DFT results

MgRuSc2 (P4/mmm, no. 123) / MACE-MPA-0 (machine-learned potential) / isotropic shear modulus μ (Hill approximation): 36.72 GPa / polycrystalline Young's modulus (Hill): 93.13 GPa / single-crystal elastic constant C11: 161.2 GPa / single-crystal elastic constant C12: 49.07 GPa / single-crystal elastic constant C13: 53.63 GPa / single-crystal elastic constant C33: 57.18 GPa
GaHfIr2 (Fm-3m, no. 225) / HSE03 / DOS within ~0.2 eV of E_F: 0.873 states/eV per atom / mean Fermi speed: 3.246 10⁵ m/s
AuCu3Zn (C2/c, no. 15) / DFT-LDA / DOS within ~0.2 eV of E_F: 0.289 states/eV per atom
Cl6SnTl2 (Fm-3m, no. 225), under biaxial strain of +0.75% in the (001) plane / GGA-PBEsol / total energy per atom referenced to zero strain: 0.157 meV per atom / average in-plane normal stress (+ tensile, − compressive): 0.183 GPa
CSi (P3m1, no. 156) / PET-OMat-S (machine-learned potential) / mean atomic volume: 10.9 Å^3/atom [expt.: CSi (R3m): volume 10.35 Å³/atom (diffraction)]
Al8CoCuNi4 (P2/m, no. 10) / GGA-PBEsol / formation energy: -0.55 eV/atom
I2La2Pb (R-3m, no. 166) / evGW0@r²SCAN / calculated VBM–CBM gap: 0.65 eV
FeNaP (P4/nmm, no. 129) / vdW-DF-cx (remark: without LO-TO splitting) / highest phonon wavenumber at q = 0 (without LO–TO splitting): 403 cm⁻¹
C3Ga4 (R-3m, no. 166) / SevenNet-0 (machine-learned potential) / frequency of the lowest Γ-point optical mode (negative values denote imaginary frequencies): 78.75 cm⁻¹
TiVO4 (I41md), +2% uniaxial strain along [100] / r²SCAN / DOS within ~0.4 eV of E_F: 0.270 states/eV per atom / spin polarization P close to the Fermi level: 99.70 % / maximum spin magnetic moment on a single atom: 1.173 Bohr magnetons / stress along the uniaxial loading direction (positive for tension): 6.681 GPa
Ca2ZnGe (Fm-3m), on the lattice of Ca2ZnSn / PET-OMat-S (machine-learned potential) / isotropic shear modulus μ (Hill approximation): 22.57 GPa / polycrystalline Young's modulus (Hill): 52.70 GPa / single-crystal elastic constant C11: 59.28 GPa / single-crystal elastic constant C12: 9.98 GPa / single-crystal elastic constant C44: 21.28 GPa / Poisson's ratio (Hill): 0.168
Bi5InSr2 (I4/mmm, no. 139), Fmmm input geometry / HSE / formation energy: -0.46 eV/atom
α-BaO8P2Zr / DFT-LDA / electron effective mass m*: 1.34 mₑ
SrPd2SnP (I4mm), +1.2% biaxial strain in the (001) plane / DFT-LDA / DOS within ~0.2 eV of E_F: 0.431 states/eV per atom
SnPt2S3Se3 (P3m1), -2.4% biaxial strain in the (0001) plane / rVV10 / calculated VBM–CBM gap: 0.42 eV
BeCl2 (Ibam, no. 72), using the BeBr2 cell parameters / HSE06@PBE / calculated min. direct gap: 7.828 eV